1. YInN2 in P4/mmm, [110] axis strained uniaxially by -1%: PBE strain energy 1.093 meV/atom, uniaxial stress (tension positive) -2.350 GPa
2. ordered AlP0.4As0.6 in R3m: SevenNet-0 (machine-learned potential) lowest Γ-point phonon frequency excluding acoustic modes (imaginary reported as negative) 54.69 cm⁻¹
3. Ge2Y2Te5 in P-3m1, +1.5% (0001) biaxial strain: PBE computed direct gap E_g,dir 0.810 eV
4. y-YDS, [100] axis strained uniaxially by -2%: HSE06@PBE computed bandgap energy 7.10 eV
5. InAlO3 in R32, [1-100] axis strained uniaxially by +0.75%: PBEsol (remark: doubtful) directional harmonic mean hole mass ⟨1/m_h*⟩⁻¹ 1.661 m₀
6. CdGeAs2 in Aem2, -0.8% biaxial strain in the (100) plane: HSE06 computed bandgap energy 0.00 eV; vs measured: unstrained CdGeAs2 (I-42d): band gap = 0.57 eV
7. Ga2AlSb3 in C2/m: PBEsol atomic volume 22.6 Å^3/atom
8. ordered BiSbSe0.5Te2.5, nanosheet: HSE03 (remark: doubtful) ionization energy 5.36 eV
9. Li5NCl2 in R-3m, [1-100] axis strained uniaxially by -1.5%: PBEsol strain energy 0.759 meV/atom, uniaxial stress (tension positive) -1.238 GPa
10. antifluorite magnesium germanide in Fm-3m: AM05 lowest Γ-point phonon frequency excluding acoustic modes (imaginary reported as negative) 216.9 cm⁻¹
11. Mo2V2S7Te in P3m1, +2% biaxial strain in the (0001) plane: PBE+D3(BJ) electronic DOS in a window of about ±0.4 eV centered on the Fermi energy 0.350 states/eV per atom, spin polarization around the Fermi energy -27.20 %, maximum local spin moment 0.765 μ_B, strain energy 9.514 meV/atom, avg. in-plane stress (+ = tension) 4.361 GPa
12. Ba3ZrTi2O9 in Amm2, -1% uniaxial strain along [100]: PBE electron effective mass m* 0.84 m₀
13. Ga4Te2SeS in P3m1, +2.4% biaxial strain in the (0001) plane, other dimensions held: r2SCAN+D3(BJ) computed direct gap E_g,dir 0.292 eV
14. ZrCrN2 in P-6m2: PET-OMat-S (machine-learned potential) (remark: not the ground state) lowest Γ-point phonon frequency excluding acoustic modes (imaginary reported as negative) 179.8 cm⁻¹
15. CaCd2 in I4/mmm: LDA electronic DOS in a window of about ±0.2 eV centered on the Fermi energy 0.419 states/eV per atom
16. MgCd3Zn2S6 in P3m1, +1% (0001) biaxial strain: PBE directional harmonic mean hole mass ⟨1/m_h*⟩⁻¹ 0.425 m₀, strain energy 1.246 meV/atom, avg. in-plane stress (+ = tension) 1.009 GPa
17. niobium phosphide (NbP) in P6_3/mmc: PBE atomic volume 15.9 Å^3/atom
18. AuCuSnBi in P3m1: MACE-MPA-0 (machine-learned potential) atomic volume 22.8 Å^3/atom
19. Ga3PAsSb in P3m1: PET-OMat-S (machine-learned potential) lowest Γ-point phonon frequency excluding acoustic modes (imaginary reported as negative) 48.38 cm⁻¹
20. Sb2Se2Te, nanosheet, biaxial in-plane strain ε = +1.5%: revPBE+SOC electron effective mass m* 0.11 m₀
21. BaAg2O2 in I4_1/amd: MACE-MPA-0 (machine-learned potential) lowest Γ-point phonon frequency excluding acoustic modes (imaginary reported as negative) -50.57 cm⁻¹
22. ordered In0.25Ga0.25Al0.5Sb in P-4m2: AM05 atomic volume 30.9 Å^3/atom
23. NaI in Fm-3m: LDA polycrystalline shear modulus in the Voigt-Reuss-Hill approximation 12.01 GPa, VRH Young's modulus 30.25 GPa, elastic stiffness c11 46.89 GPa, elastic stiffness c12 7.95 GPa, elastic stiffness c44 8.60 GPa; vs measured: shear modulus = 8.4 GPa, Young's modulus = 22 GPa, C11 = 30.2 GPa (rocksalt), C12 = 9.12 GPa (300 K), C44 = 7.26 GPa (NaCl type, single crystal)
24. ThCr2Si2-type Co2TlS2: PBE atomic volume 18.2 Å^3/atom; vs measured: volume = 18.13 Å³/atom (diffraction)